formula; space group; case; expt.; functional; remark; result
ordered CsSbTe0.5S1.5; No. 2; -; -; r²SCAN+rVV10; -; "shear modulus 9 GPa; Young's modulus 23 GPa"
orthorhombic ScLaO3; No. 62; -; -; DFT-r2SCAN; -; "average surface energy of the equilibrium crystal shape 1.28 J/m²; largest {hkl} Wulff area fraction 59 %; Wulff shape flatness 1.02; elongation of the equilibrium crystal habit 1.02; degree of sphericity of the equilibrium crystal habit 0.93; energy of formation for a particle 5 nanometres in size -3.696 eV per atom"
ordered CsGaTe0.5Se1.5; No. 1; -; -; the study of doping limits (r²SCAN, against HSE06's band edges); -; n-type doping limit below the conduction band minimum 0.41 eV
GdGaO3; Pnma; -; -; DFT-HSE06; -; E_f -2.77 eV per atom
Pb2O3; No. 10; -; Pb2O3 (P21/c): volume = 15.28 Å³/atom (diffraction); DFT-r2SCAN; -; mean atomic volume 16.8 Å³ per atom
Be3B7N7Te3; No. 2; H interstitial (H_i); -; r²SCAN+rVV10, against HSE06's band edges; -; "E_C − E_D 2.04 eV; acceptor level position above E_v 0.53 eV; deepest defect energy level (above the VBM or below the CBM, whichever is closer) 0.53 eV; formation energy of interstitial H⁺ with the Fermi level at the valence band maximum 1.62 eV"
GdAg12Cd5GaSn5Te12Se12; P1; -; -; r²SCAN+rVV10; -; mean atomic volume 29.7 Å³ per atom
LaSiO2N; C2/c; -; -; DFT-r2SCAN; -; "mass per unit volume 4.80 g/cm³; E_compound − E_competing phases -40 meV atom⁻¹; cohesive energy E_c 6.69 eV per atom"
Ca3TeSeS; No. 156; -; -; r²SCAN+rVV10; -; B_0 52 GPa
Ti2W5N8; Cmmm; -; -; DFT (LDA); -; calculated bandgap 0.00 eV
Zr2LaN4; No. 227; -; -; DFT-r2SCAN; the magnetic order is undecided; magnetic moment 0.07 Bohr magnetons per atom
Ga2Zn10Ni8MgGe3; No. 8; -; -; r²SCAN+rVV10; -; "shear modulus 52 GPa; Young's modulus 139 GPa"
W4TiC5; No. 187; -; -; DFT-r2SCAN; -; "mass per unit volume 13.62 g/cm³; E_compound − E_competing phases 4 meV atom⁻¹; cohesive energy E_c 7.82 eV per atom; DOS at the Fermi level 0.13 per eV per atom"
β-Y2Si2O7; C2/m; interstitial Cu; -; r²SCAN, against HSE06's band edges; -; "E_C − E_D 1.58 eV; acceptor level position above E_v 5.02 eV; deepest defect energy level (above the VBM or below the CBM, whichever is closer) 1.70 eV"
ordered MgIn0.2Al1.8Te4(120) surface; No. 82; -; -; r²SCAN+rVV10; -; E_surf 0.57 J/m²
YCa5Ge3(100) surface; No. 62; -; -; DFT-r2SCAN; -; vacuum work function 2.44 eV